[PBEsol] Sn3GeSSe7, sheet, -1% biaxial strain in its plane (remark: doubtful): electron effective mass = 0.36 mₑ
[SevenNet-l3i5 (machine-learned potential)] rock-salt lanthanum arsenide, +3% biaxial strain in the (001) plane: strain-induced change in total energy = 23.47 meV per atom, mean in-plane stress (negative in compression) = 3.961 GPa
[PET-OMAD-S (machine-learned potential)] B₃NP₂ [No. 156], +1.5% uniaxial strain along [11-20], other dimensions held: strain-induced change in total energy = 2.291 meV per atom, applied uniaxial stress (σ > 0 for tension) = 5.034 GPa
[PBEsol] Ca₂ZrTiO₆ [No. 123] (remark: without LO-TO splitting): highest optical phonon frequency at Γ = 820 cm^-1
[SCAN] AgInSn₂ [No. 187]: mean atomic volume = 26 Å³ per atom
[PBE0] cadmium chromium sulfide thiospinel: net spin moment = 0.9 μB per atom; vs experiment: net moment 0.857 μB/atom (at 2 K, by SQUID magnetometry, on a single crystal)
[MEAM (force field)] Co [Fm-3m]: G_Hill = 88.48 GPa, E_VRH = 230.6 GPa, ΔE vs. HCP = 3.62 meV per atom, Hill-averaged Poisson ratio = 0.303, longitudinal wave velocity of the polycrystalline aggregate = 5.946 km/s, shear sound speed (polycrystalline) = 3.162 km/s; vs experiment: Young's modulus 199.7 GPa (β (fcc), 298 K), Poisson's ratio 0.337 (β (fcc), 298 K); Co (P63/mmc): shear modulus 76.532 GPa, longitudinal speed of sound 5.73 km/s (298 K), transverse speed of sound 3.049 km/s (298 K)
[LDA] MnNi₂Si [No. 123]: DOS spin polarization near EF = -30.32 %, maximum local spin moment = 3.335 μB